3R-MoSe₂ by r²SCAN+rVV10 → computed VBM–CBM gap 1.00 eV; vs measured: MoSe2 (3-layer polytype, R3m): optical gap = 1.4 eV (nanostructure, 2 layers, 4 K, photoluminescence)
Hf₈In₄N₅ (hafnium indium nitride) (P-6m2, No. 187) by r2SCAN meta-GGA → computed VBM–CBM gap 0.00 eV
hexagonal CdS by HSE06 hybrid DFT → computed VBM–CBM gap 2.23 eV; vs measured: band gap = 2.4 eV (295 K)
Cs₆RbSiAs₇S₁₅ (P1, No. 1) by an optimally tuned hybrid with spin-orbit coupling → computed VBM–CBM gap 3.39 eV
GdAg₂₄InAl₆F₄₈ (P-1, No. 2) by r2SCAN meta-GGA → computed VBM–CBM gap 1.71 eV
GdIn₃₁O₄₈ (gadolinium indium oxide) (R-3, No. 148) by r²SCANh → computed VBM–CBM gap 2.55 eV
Cs₂MgHfS₄ (cesium magnesium hafnium sulfide) (Fddd, No. 70) by r²SCAN+rVV10 → computed VBM–CBM gap 3.47 eV
OsIr intermetallic (P4/nmm, No. 129) by r2SCAN meta-GGA → computed VBM–CBM gap 0.00 eV
NaLa(O2)2 (Pc) by HSE06 hybrid DFT → computed VBM–CBM gap 5.26 eV
Tl₂SiO₅ (Pnnm, No. 58) by HSE06 hybrid DFT → computed VBM–CBM gap 1.78 eV
LuTi₃₀C₃₁ (lutetium titanium carbide) (R-3, No. 148) by r2SCAN meta-GGA → computed VBM–CBM gap 0.00 eV
PbTiO₄ (lead titanium oxide) (I4₁md, No. 109) by HSE06 hybrid DFT → computed VBM–CBM gap 2.69 eV